In the lab, Sn (I41/amd) shows a Young's modulus of 55 GPa (polycrystal, rolled). In the lab, Sn (tetragonal, I41/amd) shows a shear modulus of 20.4 GPa (polycrystal). At the DFT-PBEsol level, bct tin (I4/mmm, no. 139) shows a density of states within about 0.2 eV of the Fermi level of 0.541 states/eV per atom, a mean Fermi velocity of 15.02 10⁵ m/s, a shear modulus (Hill average) of 12.65 GPa, a Young's modulus (Hill average) of 35.26 GPa, an elastic constant C11 of 60.10 GPa and an elastic constant C12 of 49.89 GPa.
In experiments on ZrO2 (P21/c) at ambient pressure, the band gap is 5.5 eV. According to TM, m-zirconia (at p = 15 GPa) has a computed band gap of 4.23 eV.
According to DFT-PBEsol, Cu2TiTe3 (Imm2) (remark: without LO-TO splitting) has a top optical phonon of 280 cm-1.
At the EAM (force field) level, TaTiCo (Ima2, no. 46) shows a volume of 15.6 Å³/atom.
At the PET-MAD-S 1.6 (machine-learned potential) level, Cs₂NaCdF₆ (Fm3̄m, no. 225) (+1.2% (001) biaxial strain) (remark: without LO-TO splitting) shows a top optical phonon of 423 cm-1.
According to DFT (LDA), BaSrBiVO₆ (R3, no. 146) has a volume of 14.0 Å³/atom.
At the PET-OMAD-S (machine-learned potential) level, alpha-gallium fluoride shows an elastic constant C44 of 62.35 GPa, a Poisson's ratio (Hill average) of 0.064, a longitudinal speed of sound in a polycrystal of 4.614 km/s, a transverse speed of sound in a polycrystal of 3.150 km/s and an elastic Debye temperature of 448.4 K.
At the DFT-PBEsol level, HfCu₂ (P6/mmm, no. 191) (+2.25% (0001) biaxial strain) shows a volume of 14.8 Å³/atom.
According to DFT-HSE06, In3Ga2N4As (R3m) (+2.25% uniaxial strain along [0001], other dimensions held) has a density of states within about 0.2 eV of the Fermi level of 0.050 states/eV per atom, an energy relative to the unstrained cell of 5.653 meV/atom and a uniaxial stress, positive in tension of 5.152 GPa.
According to PET-MAD-S 1.6+D3(BJ) (machine-learned potential), ScIn₂Ga₂N₅ (Imm2, no. 44) has a lowest optical phonon at the zone centre (negative if imaginary) of 83.24 cm⁻¹, a mean lattice thermal conductivity at 300 K of 54.64 W/(m K) and a mean lattice thermal conductivity at 300 K with a single isotope of each element of 56.48 W/(m K).
According to TPSS, Ag₂PbSnS₂Se₂ (C2, no. 5) has a mean electron mass of 0.50 m_e.
At the DFT-PBEsol level, MgZn₅SSe₅ (Pm, no. 6) shows an energy of formation of -0.78 eV/atom.
According to DFT-r2SCAN, CdZn₄S₂Se₃ (R3m, no. 160) has a volume of 22.6 Å³/atom.
According to PET-OMAD-S (machine-learned potential), diplatinum silicide (Pt₂Si) (Fm3̄m, no. 225) (remark: without LO-TO splitting) has a top optical phonon of 328 cm-1.
According to r2SCAN+D3(BJ), Cd3SnSe4 (I-42m) (-1% uniaxial strain along [100]) has an energy relative to the unstrained cell of 0.139 meV/atom and a uniaxial stress, positive in tension of -0.141 GPa.
At the DFT-r2SCAN level, CuRh₂ (P3̄m1, no. 164) (using the IrRh₂ cell parameters) shows a resistivity from phonons at 300 K (in the basal plane) of 8.830 μΩ cm, a resistivity from phonons at 300 K (along c) of 9.604 μΩ cm, an electron-phonon coupling constant λ of 0.315 and an electrons' mean free path at 300 K of 7.429 nm.
At the AM05 level, NiZnAl (P42/mmc) (on the lattice of NiZnGa) shows a net moment of 0.00 μB/atom.
At the LAK level, TiPt₄Al (Cmmm, no. 65) ((001)-plane biaxial strain: +3%, cell clamped out of plane) shows a density of states within about 0.2 eV of the Fermi level of 0.409 states/eV per atom.
At the MACE-MPA-0 (machine-learned potential) level, Pb7S5SeTe (R3m) (remark: without LO-TO splitting) shows a top optical phonon of 260 cm-1.
According to DFT-PBEsol, TiRu₂RhAl₂ (Cmmm, no. 65) ([010] axis strained uniaxially by +1.2%) (remark: without LO-TO splitting) has a top optical phonon of 339 cm-1.
According to DFT-r2SCAN, In₇N₃Sb₄ (R3, no. 146) (at p = 6 GPa) has a change in volume of -7.182 %.
At the WC level, RbKAuAs (Amm2, no. 38) shows a mean electron mass of 0.32 m_e.
In the lab, unstrained PtGa2 (Fm-3m) shows a resistivity of 19.05 μΩ cm (single crystal, 293 K, four-probe). At the DFT-r2SCAN level, fluorite-type PtGa2 (Fm-3m) (-1% uniaxial strain along [001]) shows a phonon-limited resistivity at 300 K of 11.0 μΩ cm.
Measurements on HgO (Pnma) find a band gap of 2.2 eV. According to HSE06+D3(BJ), montroydite (mercuric oxide) has a computed band gap of 2.24 eV.